Simulation summary

La2PdAg2Bi4 (space group P4/nmm) by PET-MAD, harmonic, on a structure that the potential relaxed and DFT didn't -> lowest optical phonon at Γ (negative if imaginary) by a learned potential -5 cm⁻¹, highest phonon at Γ without the LO shift by a learned potential 160 cm⁻¹, lowest phonon among the waves that double the cell (negative if imaginary) by a learned potential -11 cm⁻¹, most imaginary phonon (negative, or 0 if there is none) by a learned potential -11 cm⁻¹, top of the phonon spectrum by a learned potential 160 cm⁻¹
Mn3WO6 (space group R3) by r2SCAN+U -> volume 12 Å³ per atom [measured: Mn3WO6 (R-3): volume = 11.96 Å³/atom (diffraction)]